{"formula": "orthorhombic ordered VSe0.5S0.5", "sg": "No. 44", "xc": "r2SCAN meta-GGA", "density of states within about 0.2 eV of the Fermi level [states/eV per atom]": 0.815, "mean Fermi velocity [10⁵ m/s]": 3.116}
{"formula": "rhombohedral PFeNi2O6", "sg": "No. 146", "xc": "DFT-LDA", "largest spin moment on one atom [μB]": 1.408}
{"formula": "tetragonal Li2Pb5", "sg": "No. 127", "xc": "DFT (PBEsol)", "remark": "doubtful: the k-mesh, or the interpolation on it, may be too coarse", "density of states within about 0.4 eV of the Fermi level [states/eV per atom]": 0.392}
{"formula": "trigonal V3S4Se2", "sg": "No. 164", "case": "+1% uniaxial deformation along [11-20]", "xc": "PBE+D3(BJ)", "remark": "doubtful", "density of states within about 0.2 eV of the Fermi level [states/eV per atom]": 0.646}
{"formula": "tetragonal NaBiTi2O6", "sg": "No. 99", "case": "(001) biaxial strain, ε = +1.5%", "xc": "DFT (PBE)", "hole mass (harmonic mean over directions) [m_e]": 1.593}
{"formula": "orthorhombic HfWNi2", "sg": "No. 47", "xc": "DFT (PBE)", "density of states within about 0.2 eV of the Fermi level [states/eV per atom]": 1.040, "mean Fermi velocity [10⁵ m/s]": 3.467}
{"formula": "LaAl3O6", "sg": "P3m1", "xc": "DFT (PBEsol)", "volume [Å³ per atom]": 11.7}
{"formula": "monoclinic Mg3ZnCd2S3Se3", "sg": "No. 8", "case": "-3% uniaxial deformation along [010]", "xc": "DFT (PBEsol)", "calculated band gap [eV]": 1.51}
{"formula": "zinc-blende InP", "sg": "No. 216", "observed": "band gap = 1.35 eV (sphalerite, at Γ)", "xc": "GW (G₀W₀@PBE)", "calculated band gap [eV]": 1.12}
{"formula": "orthorhombic Ag5CuSn2", "sg": "No. 25", "case": "+0.5% uniaxial deformation along [010]", "xc": "PW91", "calculated band gap [eV]": 0.00}
{"formula": "tetragonal ordered Hf0.5Zr0.5N", "sg": "No. 123", "xc": "AM05", "remark": "doubtful", "mean Fermi velocity [10⁵ m/s]": 10.21}
{"formula": "wurtzite MgO", "sg": "No. 186", "case": "1.5 GPa", "observed": "MgO (Fm-3m) at ambient pressure: volume = 9.35 Å³/atom (300 K, diffraction)", "xc": "PET-OMAD-S (machine-learned potential)", "volume [Å³ per atom]": 11.0}
{"formula": "4H-Si", "case": "(11-20) biaxial strain, ε = +2%", "observed": "unstrained Si (Fd-3m): hole mass = 0.49 m_e (300 K)", "xc": "rSCAN", "hole mass (harmonic mean over directions) [m_e]": 0.254}
{"formula": "rhombohedral Be3ZnSSe3", "sg": "No. 160", "xc": "PET-OMat-S (machine-learned potential)", "volume [Å³ per atom]": 18.1}
{"formula": "hexagonal ZnSe", "sg": "No. 180", "observed": "ZnSe (zincblende, F-43m): highest zone-centre phonon = 207 cm⁻¹ (Raman scattering)", "xc": "PBE+D3(BJ)", "remark": "without LO-TO splitting", "top optical phonon [cm⁻¹]": 240}
{"formula": "tetragonal CaLaAlO4", "sg": "No. 107", "xc": "SevenNet-0 (machine-learned potential)", "bulk modulus [GPa]": 146}